Calculated properties

| Formula | Space group | Case | Functional | Remark | Result | measured |
|---|---|---|---|---|---|---|
| alpha-Na3PS4 | - | - | an optimally tuned hybrid (PBE-based) | - | calculated direct–fundamental bandgap difference (optimally tuned hybrid functional) 0.00 eV; optimally tuned αSR 34.8 %; mean-square spread of the Wannier orbital chosen for optimal tuning 3.20 Å² | - |
| RuRh3 | Pm-3m | - | r2SCAN meta-GGA | - | enthalpy of formation 0.04 eV/atom | - |
| TiAu2 | I4/mmm | (110) surface | r2SCAN meta-GGA | - | E_ads(H) from r2SCAN -0.179 eV; r2SCAN-calculated adsorption energy E_ads for CO -1.19 eV; r2SCAN adsorption energy of H relative to that of CO 1.01 eV | - |
| B2 AgLu | - | - | r2SCAN meta-GGA | - | atomic volume 22.2 Å³/atom | - |
| CaMg2Ni9 | R-3m | (02-21) surface | r2SCAN meta-GGA | on (02−21), with the saddle 1.43 eV below the gas | r2SCAN CO2(g) dissociative chemisorption barrier 0.00 eV | - |
| monoclinic CuO3V | C2/c, no. 15 | - | r²SCAN+U | with most of the surface rearranged | mean surface energy of the equilibrium morphology 0.38 J/m2; largest {hkl} Wulff area fraction 41 %; equilibrium morphology flatness 1.306; equilibrium crystal shape (ECS) elongation 1.15; energy of formation of a 5 nm nanocrystal -1.733 eV/atom | - |
| SrAgSb | P63/mmc | (11-20) surface | r2SCAN meta-GGA | - | surface energy 0.70 J/m2 | - |
| tetragonal O4Sr5 | I4/m, no. 87 | - | r2SCAN meta-GGA | - | atomic volume 20.2 Å³/atom | - |
| ZnInAsSe | Pmn21 | - | the study of doping limits (r²SCAN+rVV10, against HSE06's band edges) | - | p-type pinning level E_pin − E_VBM -0.12 eV; EC − EF at the n-type doping limit -0.12 eV; doping limit (lesser of n-type and p-type) -0.12 eV | - |
| orthorhombic Mg3Pt5 | Cmmm, no. 65 | (221) surface plane | r²SCAN+rVV10 | - | WF 4.67 eV | - |
| full-Heusler Co2GeTi | - | (110) surface plane | r2SCAN meta-GGA | on (110), with the saddle 0.40 eV below the gas | r2SCAN NH3(g) dissociative chemisorption barrier 0.00 eV | - |
| MgMo3S4 | P-1 | - | HSE06 hybrid DFT | - | calculated minimum direct band gap 2.00 eV | - |
| Ruddlesden–Popper Ba3O7Sn2 | - | - | an optimally tuned hybrid (PBE-based, with a spin-orbit correction) | - | calculated direct–fundamental bandgap difference (optimally tuned hybrid functional) 0.26 eV | - |
| tetragonal ordered Mg0.5Cd0.5Se | P-4m2, no. 115 | - | HSE06 hybrid DFT | - | enthalpy of formation -1.08 eV/atom | - |
| monoclinic Li3O4Ru | P2/c, no. 13 | - | r2SCAN meta-GGA | - | atomic volume 8.9 Å³/atom | volume = 8.96 Å³/atom (293 K, diffraction) |
| orthorhombic CuLuS3Sr | Cmcm, no. 63 | - | HSE06 hybrid DFT | - | enthalpy of formation -1.86 eV/atom | - |